Crystal; Space group; Case; Method; Remark; Result; expt.
tetragonal CdCoF4; P4/mmm; -; WC; -; largest local spin magnetic moment μ_spin 2.650 μB; -
α-manganese monotelluride; -; -; RPBE; -; largest local spin magnetic moment μ_spin 4.194 μB; ordered moment 5 μB (NiAs type, for Mn)
Pb4AlV3O13; R3m; -; PBE+U; -; largest local spin magnetic moment μ_spin 0.000 μB; -
monoclinic H2MnO2; C2/m; +2% uniaxial strain along [100]; LAK; -; largest local spin magnetic moment μ_spin 4.557 μB; unstrained H2MnO2 (P-3m1): ordered moment 4.95 μB (for Mn, at a low temperature)
CrVO4-type indium orthovanadate; -; -; r2SCAN meta-GGA; -; largest local spin magnetic moment μ_spin 0.000 μB; -
tetragonal CoSbO4; I-4m2; -; DFT-LDA; doubtful; largest local spin magnetic moment μ_spin 0.564 μB; -
rhombohedral Li2Mn3SeO8; R-3m; -; r2SCAN meta-GGA; -; largest local spin magnetic moment μ_spin 3.950 μB; -
monoclinic Cs3RbFe2O5; C2/c; -; r2SCAN meta-GGA; -; largest local spin magnetic moment μ_spin 3.850 μB; -
monoclinic iron thiophosphate; C2/m; +1.5% biaxial strain in the (001) plane; DFT-LDA; -; largest local spin magnetic moment μ_spin 3.514 μB; unstrained FePS3 (monoclinic layered, C2/m): ordered moment 4.52 μB (single crystal, for Fe, 2 K, single-crystal neutron diffraction)
triclinic V2Pb2O6F; P1; -; PBE+U; -; largest local spin magnetic moment μ_spin 1.030 μB; -
monoclinic Sr2Fe3O5; P2/m; -; PBE+U; -; largest local spin magnetic moment μ_spin 3.690 μB; -
copper dichloride; -; two-dimensional (2D) nanosheet, +3% uniaxial strain in its plane, at right angles to a shortest lattice vector; GGA-PBE; -; "largest local spin magnetic moment μ_spin 0.057 μB; total energy per atom referenced to zero strain -0.463 meV per atom; 2D uniaxial stress σ (positive in tension) 0.082 N/m"; -
tetragonal Li2Y2Mn3O10; I4/mmm; -; PBE+U; -; largest local spin magnetic moment μ_spin 3.050 μB; -
Rb2KCrO3; P21/c; -; r2SCAN meta-GGA; -; largest local spin magnetic moment μ_spin 2.690 μB; -
monoclinic H4CoO2BrCl; Cm; -; MS2; -; largest local spin magnetic moment μ_spin 2.672 μB; -
wolframite nickel tungsten oxide; -; +2% uniaxial strain along [100]; B3LYP; not the ground state; largest local spin magnetic moment μ_spin 1.688 μB; NiWO4 (P2/c): ordered moment 2.25 μB (for Ni, by neutron diffraction, on a single crystal)
Zr2Ni3Si4; Cmce; -; GGA-PBE; -; largest local spin magnetic moment μ_spin 0.000 μB; -
spinel cobalt gallate; -; +1% uniaxial strain along [110]; revPBE; -; largest local spin magnetic moment μ_spin 2.617 μB; -
monoclinic manganese silicon nitride; Cm; -; GGA-PBEsol; -; largest local spin magnetic moment μ_spin 1.911 μB; -
cubic V6Ni16As7; Fm-3m; -; GGA-PBE; -; largest local spin magnetic moment μ_spin 1.290 μB; -
Bi2FeAlO6; R3; +2.4% uniaxial strain along [1-100]; RPBE; not the ground state; largest local spin magnetic moment μ_spin 3.703 μB; -
rhombohedral Hf3CrCo5Ni3; R3m; -; GGA-PBE; -; largest local spin magnetic moment μ_spin 2.960 μB; -
MnInAlO4; Imma; -; r2SCAN meta-GGA; -; largest local spin magnetic moment μ_spin 4.490 μB; -
VOCl; Pmmn; +2.25% biaxial strain in the (001) plane; DFT-LDA; doubtful: it relaxed to a cell whose proportions differ from the given one's by over 8%; "largest local spin magnetic moment μ_spin 2.066 μB; total energy per atom referenced to zero strain 10.48 meV per atom; avg. in-plane stress (+ = tension) 5.060 GPa"; unstrained VOCl (orthorhombic, Pmmn): ordered moment 1.48 μB (for V, 4 K)
ordered CrI0.5Br2.5; -; two-dimensional (2D) nanosheet, -1% biaxial strain in its plane; r2SCAN+rVV10; -; largest local spin magnetic moment μ_spin 2.816 μB; -
rhombohedral copper(I) chromite; R-3m; -; GGA-PBEsol; -; largest local spin magnetic moment μ_spin 2.881 μB; ordered moment 2.8 μB (single crystal, for Cr, 5 K, neutron diffraction)
orthorhombic Cr2OSeBr2; Pmm2; -; GGA-PBEsol; -; largest local spin magnetic moment μ_spin 3.474 μB; -
monoclinic Mg2IrNiO6; P21/c; -; PBE+U; -; largest local spin magnetic moment μ_spin 1.700 μB; -
cubic Mo4AlS8; F-43m; at 4.5 GPa; HSE06 hybrid DFT; -; largest local spin magnetic moment μ_spin 0.229 μB; -
rhombohedral Sr3RhCrO6; R-3c; -; PBE+U; -; largest local spin magnetic moment μ_spin 2.980 μB; -
cubic Eu3Ni6Ga2; Im-3m; -; PBE+U; -; largest local spin magnetic moment μ_spin 6.740 μB; -
orthorhombic Pb2FeNbO6; Pmm2; spins alternating (001) planes; B3LYP; -; largest local spin magnetic moment μ_spin 4.114 μB; PbFe0.5Nb0.5O3 (alloy, rhombohedral perovskite, R3): ordered moment 0.8 μB (polycrystal, for Fe, 77 K, neutron diffraction)